Calculated properties

monoclinic InV3O9 (space group C2/c, monoclinic)
functional: r2SCAN+U
formation energy per atom: -2.25 eV atom⁻¹

trigonal Mn2Fe3Al4 (space group P-3m1, trigonal)
functional: r2SCAN
crystallographic density Dx: 5.44 g/cm3
ΔE vs. competing phases: 50 meV atom⁻¹
energy of cohesion: 4.10 eV atom⁻¹
DOS at the Fermi level: 0.50 per eV per atom

LiGa(PO4)F (space group P-1)
functional: r2SCAN
magnetization M: 0.00 μB/atom

orthorhombic Sc2Co2Al (space group Immm, orthorhombic)
functional: r2SCAN, with the LDA for the positron
positron lifetime in the defect-free lattice: 143.2 ps

zinc-blende AlN, carriers: electrons
functional: HSE06
remark: or more
HSE06 minimum direct CB1–CB2 splitting near the CBM: 3 eV
minimum vertical separation between the two lowest conduction bands near the CBM (HSE06, up to 5 eV): 5.00 eV

InVO4 (space group Cmcm)
functional: evGW0 from r2SCAN
minimum vertical QP gap in eigenvalue-only self-consistent GW with fixed W (evGW0): 5.82 eV

ZnAl2GeN4 (space group I-42m), interstitial Mg
functional: the study of a defect (r2SCAN, against HSE06's band edges, with one trapped carrier's self-interaction removed)
formation energy of the defect with the Fermi level at mid-gap, under growth conditions that favour it: 4.66 eV
formation energy of the interstitial with the Fermi level at midgap, referenced to the pure element: 3.06 eV

trigonal W(N3)6(01-11) slab (space group P-3, trigonal)
functional: r2SCAN+rVV10
remark: perhaps lowered by a distortion
γ_surf: 0.13 J/m2

Cu3Sn3S8 (space group R-3m)
functional: r2SCAN
V/N: 19.8 Å^3/atom

Sc2HfN2 (space group R-3m), (01-15) surface
functional: r2SCAN
work function: 2.97 eV

Hf2SnC MAX phase (space group P63/mmc, hexagonal)
functional: PBEsol
crystallographic density Dx: 11.95 g/cm3
ΔE vs. competing phases: -36 meV atom⁻¹
DOS at the Fermi level: 0.39 per eV per atom
experimental value: density = 11.8 g/cm³

GeNb2O6 (space group C2/c)
functional: r2SCAN
formation energy per atom: -2.54 eV atom⁻¹

monoclinic Ba3Ag2S4 (space group C2/m, monoclinic)
functional: a search for surface states (r2SCAN+rVV10)
remark: may differ on a face or cut of like energy
surface band gap (semilocal DFT): 1.69 eV

La2ZnO4 (space group Pnma), (001) surface
functional: r2SCAN
γ_surf: 0.92 J/m2

monoclinic HfTi3O8 (space group P2/c, monoclinic), In(Ti)
functional: r2SCAN, against HSE06's band edges
donor energy level below the bottom of the conduction band: 3.85 eV
acceptor transition level relative to the valence band maximum: 0.59 eV
min(ET − EV, EC − ET) for the deepest defect level: 0.59 eV

monoclinic Cs2Cd2Te2S (space group C2/m, monoclinic)
functional: r2SCAN+rVV10
V/N: 36.9 Å^3/atom

orthorhombic Ti5Rh6Al (space group Immm, orthorhombic), V(Rh)⁰
functional: LDA
change in net magnetic moment per vacancy: 0.00 Bohr magnetons

LaZr4Se8 (space group R-3m)
functional: r2SCAN
crystallographic density Dx: 5.34 g/cm3
ΔE vs. competing phases: 12 meV atom⁻¹
energy of cohesion: 5.34 eV atom⁻¹
DOS at the Fermi level: 0.35 per eV per atom

tetragonal AgGa5Se4S4 (space group P-42m, tetragonal)
functional: r2SCAN
theoretical electronic band gap: 0.94 eV

orthorhombic W2Si(133) slab (space group Fddd, orthorhombic)
functional: PBEsol
work function: 4.49 eV

tetragonal CaGeO3 (space group I41/a, tetragonal)
functional: G0W0 with the Bethe-Salpeter equation (from r2SCAN)
lowest direct exciton energy (G0W0+BSE): 5.26 eV
theoretical excitonic binding energy entering the optical bandgap: 0.39 eV

orthorhombic Sr2Au3Zn5(010) slab (space group Ibam, orthorhombic)
functional: r2SCAN
remark: perhaps lowered by a distortion
γ_surf: 0.79 J/m2

rhombohedral Nb4Ru(11-20) slab (space group R-3m, rhombohedral)
functional: r2SCAN
molecular H2O adsorption energy (DFT, r2SCAN): -0.79 eV

monoclinic AgGaTeS (space group Cc, monoclinic)
functional: an optimally tuned hybrid (PBE-based)
tuned amount of Fock exchange in the short range: 30.3 %
WF spread Ω for the orbital used to tune the hybrid: 3.09 Å²

cubic Lu2IrIn (space group Fm-3m, cubic)
functional: r2SCAN+rVV10
modulus of rigidity: 38 GPa
elastic modulus: 103 GPa

orthorhombic Sm3GaO6 (space group Cmc21, orthorhombic)
functional: HSE06
V/N: 14.2 Å^3/atom
experimental value: volume = 14.28 Å³/atom (diffraction)

MgSbF5 (space group C2/c), (11-1) surface
functional: r2SCAN+rVV10
γ_surf: 0.50 J/m2

Ag4SnSe5 (space group I4/m), (110) surface
functional: r2SCAN+rVV10
work function: 5.11 eV

orthorhombic CoPdGe2 (space group Pmc21, orthorhombic)
functional: r2SCAN
crystallographic density Dx: 8.88 g/cm3
ΔE vs. competing phases: 10 meV atom⁻¹
energy of cohesion: 4.40 eV atom⁻¹
DOS at the Fermi level: 0.15 per eV per atom

trigonal AlGeTe3(10-13) slab (space group P-31m, trigonal)
functional: r2SCAN+D4
γ_surf: 0.21 J/m2

cubic Sc2PdAl(111) slab (space group Fm-3m, cubic)
functional: r2SCAN
work function: 3.20 eV

tetragonal Ru2Si3
functional: r2SCAN+rVV10
V/N: 13.7 Å^3/atom
experimental value: volume = 13.47 Å³/atom (diffraction)